DFT results

PBE0@PBE gives cesium tetrafluorobromate in #71 a calculated max. energy gap near EF of 5.857 eV and a calculated HOMO-LUMO gap of 5.857 eV.
HSE06@PBE gives a neutral P-on-Br antisite in a sheet of Ge2PBr (under +2% of biaxial strain in its plane, 32-atom cell) a calculated max. energy gap near EF of 1.033 eV and a calculated HOMO-LUMO gap of 1.033 eV.
DFT (LDA) predicts that a neutral Cu_{i} center in WSeTe in #8 (24-site supercell) has a calculated max. energy gap near EF of 0.228 eV and a calculated HOMO-LUMO gap of 0.000 eV.
DFT-PBE predicts that ZrSiC2 in #186 has a calculated max. energy gap near EF of 0.850 eV and a calculated HOMO-LUMO gap of 0.850 eV.
PBE+D3 predicts that a Pb_{Al} center (site 3 of 3) in Al7GaAs8 in #115 (substituted fraction x = 1/14) has a calculated max. energy gap near EF of 0.814 eV and a calculated HOMO-LUMO gap of 0.000 eV.
HSE06@PBE gives CdMg3S3Te in P3m1 a calculated max. energy gap near EF of 1.747 eV and a calculated HOMO-LUMO gap of 1.747 eV.
DFT-r2SCAN gives strontium disilicide in #62 a calculated max. energy gap near EF of 0.680 eV and a calculated HOMO-LUMO gap of 0.680 eV. As measured, SrSi2 (P4132) has a band gap of 0.04 eV (infrared optical conductivity).
SCAN gives a neutral Rb_{Cs} center in RbCsH2 in #166 (28-site supercell) a calculated max. energy gap near EF of 2.926 eV and a calculated HOMO-LUMO gap of 2.926 eV.
WC predicts that Al2Ga2AsP3 in #42 has a calculated max. energy gap near EF of 1.286 eV and a calculated HOMO-LUMO gap of 1.286 eV.
DFT-PBEsol gives a P_{Ge} center in Si2CGe in #122 (substituted fraction x = 1/8) a calculated max. energy gap near EF of 0.214 eV and a calculated HOMO-LUMO gap of 0.000 eV.
vdW-DF predicts that a neutral v_{Sn} center in H4SnN2F2 in #12 (36-site supercell) has a calculated max. energy gap near EF of 1.442 eV and a calculated HOMO-LUMO gap of 0.529 eV.
DFT (LDA) predicts that a neutral Ga interstitial in GaAl3N4 in P3m1 (under +3% of biaxial strain in the (0001) plane, 32-atom cell) has a calculated max. energy gap near EF of 1.317 eV and a calculated HOMO-LUMO gap of 0.000 eV. Measurements on Al0.75Ga0.25N (alloy, wurtzite, P63mc) find a band gap of 5.25 eV (film, 300 K, deep-UV photoluminescence).